formula; space group; case; functional; remark; result; lab value
InGaAs2; P3m1; neutral As interstitial, 36-atom cell; PBEsol; -; max. displacement of host atoms 1.389 Å; -
triclinic Li₄SeSO₈; P1̄; -; r2SCAN+rVV10; doubtful; directional harmonic mean hole mass ⟨1/mh*⟩⁻¹ 8.369 m₀; -
rhombohedral Zn₂AlCr₃S₈; R3̄m; -; PET-OMat-S (machine-learned potential); -; enthalpy of formation -0.84 eV/atom; -
(001) Si surface; -; H-capped slab of thickness 8.2 Å; HSE06@PBE; -; conduction band minimum below the vacuum level 3.36 eV; -
W2P3N; Cm; -; PBEsol; -; volume 14.3 Å^3/atom; -
ZrSi₂; -; slab cut parallel to the (110) plane, thickness: approx. 7 Å; PBE; doubtful; N(E) within ~0.2 eV of EF 0.403 states/eV per atom; -
rock-salt ZrN; Fm-3m; P substituting for N, 6.25% P; PBE; -; "lattice parameter a 4.644 Å; mean dopant-site bond length (CN = 6) 2.455 Å; lattice volume change on a per-atom basis 3.322 %"; -
InAlO3; R3m; (11-20) surface, 9.7 Å film; PBE+D3; -; conduction band minimum below the vacuum level 4.27 eV; -
(010) orthorhombic VCoCu surface; Imm2; thickness t = 10.5 Å; r2SCAN+rVV10; -; calculated bandgap 0.00 eV; -
orthorhombic TaTi₃Si₃Ge; Pmm2; Ga_Ge, substituted fraction x = 1/4; PBE; -; N(E) within ~0.4 eV of EF 0.604 states/eV per atom; -
triclinic GaAl₅As₄Sb₂; P1; Zn_Al (site 3 of 5), substituted fraction x = 1/10; PBEsol; -; "lattice parameter a 4.038 Å; b lattice parameter 7.221 Å; lattice constant c 10.95 Å; mean dopant-site bond length (CN = 4) 2.463 Å; lattice volume change on a per-atom basis -0.630 %"; -
(010) monoclinic ordered Al₀.₂₅Ga₀.₇₅N surface; Cm; thickness t = 7.9 Å; LDA; -; VBM depth below vacuum 6.01 eV; -
orthorhombic W₃Ge₂Si₄; Fmm2; neutral Ge_W (next to 2 Ge and 8 Si), calculated in a cell of 27 atoms; PBE; -; "mean radial displacement of the defect's first coordination shell (positive outward) 0.062 Å; max. displacement of host atoms 0.085 Å"; -
In2Ga2AlAs5; R3m; -; PET-OMat-S (machine-learned potential); -; volume 26.1 Å^3/atom; -
(110) chalcopyrite CuGaSe₂ surface; -; thickness t = 4.0 Å; PBE; doubtful: it includes the strain energy of another functional's geometry; γ_surf 0.33 J/m2; -
Sn₂GeSi₃P₆; -; 2D form; PBE+D3(BJ); doubtful; conduction band minimum below the vacuum level 4.18 eV; -
cubic Hf₃InN₄; Pm3̄m; neutral In_Hf, calculated in a cell of 64 atoms; r2SCAN; doubtful; N(E) within ~0.4 eV of EF 0.290 states/eV per atom; -
Y2ScInN4; R-3m; -; PBE; -; volume 13.5 Å^3/atom; -
InBr; Cmcm; sheet, 2 layers; HSE06@PBE; -; calculated lowest direct band-gap energy E_dir 2.165 eV; bulk InBr (Cmcm): smallest direct gap 2.33 eV (2 K, polarised reflection)
monoclinic SnSi₁₃; Cm; neutral Siᵢ, 42-atom host supercell, Sn-rich regime; PET-OMat-S (machine-learned potential); -; formation energy E_f 2.66 eV; -
α-Ge₃N₄; -; neutral v_N (site 1 of 4), 28-atom host supercell, N-rich regime; LDA; -; formation energy E_f 3.13 eV; -
(110) B2 TiCo surface; Pm3̄m; thickness t = 6.3 Å; PBE; -; γ_surf 1.86 J/m2; -
rhombohedral YInTeSe; R3m; neutral v_Te, calculated in a cell of 28 atoms; PBEsol; -; "mean radial displacement of the defect's first coordination shell (positive outward) -0.478 Å; max. displacement of host atoms 1.002 Å"; -
Si4C3Ge; P-43m; P substituting for C, 1 in 12; PET-MAD-S 1.6 (machine-learned potential); -; substitution energy -0.30 eV; -
monoclinic ScYO₃; C2/m; -; MACE-MPA-0+D3(BJ) (machine-learned potential); -; volume 12.4 Å^3/atom; -
orthorhombic LaSc; Pmma; -; r2SCAN; doubtful: the cell and its end members may not have kept one structure; ΔE_mix vs. P63/mmc Sc and P63/mmc La 34.77 meV atom⁻¹; -
orthorhombic Ta₂O₅; Cmmm; -; PBEsol; -; "lattice parameter a 3.849 Å; b lattice parameter 13.01 Å; lattice constant c 3.868 Å; crystal density 7.575 g cm⁻³; mean nearest-neighbour distance 1.937 Å; shortest interatomic contact 1.904 Å"; Ta2O5 (phase not stated): density 8.2 g/cm³ (printed as specific gravity)
RhPd; -; slab cut parallel to the (110) plane, thickness ≈ 8 Å, indexed as {100} in the underlying cubic cell; PBEsol; -; "lattice parameter a 3.801 Å; b lattice parameter 3.839 Å; mean nearest-neighbour distance 2.650 Å; thickness between the outermost atoms 5.826 Å"; -
Bi₄Sb₂Se₉; -; 2D form; PBE; -; VBM depth below vacuum 5.59 eV; -
orthorhombic Cu₃TaS₂Te₂; Cmm2; -; LDA; -; directional harmonic mean hole mass ⟨1/mh*⟩⁻¹ 0.392 m₀; -
Co3NiSi8; Pmmm; Fe substituting for Co (site 2 of 2), 1 in 6; MACE-MPA-0 (machine-learned potential); -; substitution energy 0.56 eV; -
(001) β-CsCl surface; -; thickness t = 6.9 Å; PBE; doubtful: it includes the strain energy of another functional's geometry; γ_surf 0.07 J/m2; -